First-principles data

Calculations on Zn2AlNO2 [Cmc21] with HSE06 hybrid DFT yield a calculated E_gap of 3.31 eV.

Calculations on LuSbCl6 [C2] with HSE06+D3 yield a calculated E_gap of 4.48 eV.

With GW (G₀W₀@r2SCAN), we obtain for CdPb6Se7 [I4/mmm] a calculated E_gap of 0.94 eV.

With PBEsol0, we obtain for BeMg3S3Se [Cm] a calculated E_gap of 4.53 eV.

Measurements on unstrained ScSi (Cmcm) find a band gap of 0 eV (metallic, no gap). With DFT (PBEsol), we obtain for CrB-type ScSi [Cmcm] (-1% strain applied along the [010] axis) a calculated E_gap of 0.00 eV.

With SCAN, we obtain for AlAuS2 [C2/c] a calculated E_gap of 0.96 eV.

Calculations on AgNaNb6O16 [C2] with EV93 yield a calculated E_gap of 1.86 eV.

With DFT (PBEsol), we obtain for Ga3SbN3As [P3m1] a calculated E_gap of 0.00 eV.

With GW (G₀W₀@r2SCAN), we obtain for GaIn2N5Sc2 [C2/m] a calculated E_gap of 2.28 eV.

With HSE06 hybrid DFT, we obtain for CsO8S2Y [P-3m1] (keeping the CsScS2O8 lattice) a calculated E_gap of 7.05 eV.

Measurements on Al0.75Ga0.25N (alloy, wurtzite, P63mc) find a band gap of 5.25 eV (film, 300 K, deep-UV photoluminescence). With MN15-L, we obtain for Al3GaN4 [R-3m] (-0.75% strain applied along the [1-100] axis) a calculated E_gap of 4.52 eV.

With HSE06 hybrid DFT, we obtain for InS3Sb [Pnma] a calculated E_gap of 2.21 eV.

Experimentally, unstrained S2Sn (4-layer polytype, P63mc) has a band gap of 2.22 eV (optical absorption). With B3LYP, we obtain for 4H-S2Sn (under +3.6% shear between [0001] and [1-100]) a calculated E_gap of 2.68 eV.

With HSE06 hybrid DFT, we obtain for rhombohedral KNbO3 [R3m] (+0.5% biaxial strain in the (10-10) plane) a calculated E_gap of 3.58 eV.

Calculations on Bi3SSb2 [P-3m1] with HSEsol yield a calculated E_gap of 0.00 eV.

With DD-RSH-CAM+SOC, we obtain for CaZrPbO5 [P-1] (+2.4% uniaxial strain along [100], other dimensions held) a calculated E_gap of 3.90 eV.

Calculations on TiNiSi2 [Pmn21] with rSCAN yield a calculated E_gap of 0.00 eV.

With mTASK, we obtain for In2GaAlO6 [P-6m2] (+1.6% biaxial strain in the (0001) plane) a calculated E_gap of 3.44 eV.

Calculations on Ge8TaV2W [P-1] with HSE06 hybrid DFT yield a calculated E_gap of 0.00 eV.

Calculations on Ba2PPd3 [Pmm2] with DFT (PBEsol) yield a calculated E_gap of 0.00 eV.

Calculations on BeMg3Te4 [Cm] (uniaxial ε_[010] = -1.5%, ε⊥ = 0) with r2SCAN meta-GGA yield a calculated E_gap of 2.79 eV.

With evGW0@r2SCAN, we obtain for KO2RbZn [I4mm] a calculated E_gap of 4.51 eV.

With HSE06 hybrid DFT, we obtain for MnZnGe [P4/nmm] (remark: not the ground state) a calculated E_gap of 0.00 eV.

Calculations on AlTe [R3m] (pressure: 8 GPa) with r2SCAN+D3(BJ) yield a calculated E_gap of 0.40 eV.